[PET-OMat-S (machine-learned potential)] CN₄Nb₅ (space group R3̄m): B0 = 275 GPa
[PBEsol] CrTaW₅ (space group Fmm2): B0 = 295 GPa
[SevenNet-l3i5 (machine-learned potential)] CrCuPt₂ (space group P4/mmm): B0 = 180 GPa
[PET-OMat-S (machine-learned potential)] GeTa₂ (space group I4/mmm), at the lattice parameters of Ta₂Sn: B0 = 111 GPa
[PET-MAD-S 1.6 (machine-learned potential)] Cs₂H₆Pd (space group Fm3̄m): B0 = 12 GPa
[HSE06] ordered Fe₃Ga₀.₅In₀.₅ (space group P4/mmm) (remark: doubtful: it relaxed to a cell whose proportions differ from the given one's by over 8%): B0 = 119 GPa
[PET-OMat-S (machine-learned potential)] Bi₂FeO₆Ti (space group R3̄): B0 = 100 GPa
[GAM] NV (space group I4₁md): B0 = 311 GPa; vs observed: NV (Fm-3m): bulk modulus 267.7 GPa (film, from elastic constants measured by line-focus acoustic microscopy)
[PBEsol] pyrite-type O₂Pb: B0 = 151 GPa; vs observed: O2Pb (P42/mnm): bulk modulus 170 GPa
[SevenNet-0 (machine-learned potential)] InPd₆Y₂ (space group P3̄m1): B0 = 101 GPa
[PET-OMat-S (machine-learned potential)] Co₄Ge₄Nb₃ (space group Immm): B0 = 187 GPa
[PET-OMat-S (machine-learned potential)] ZnLi2SiTe4 (space group I-42m): B0 = 30 GPa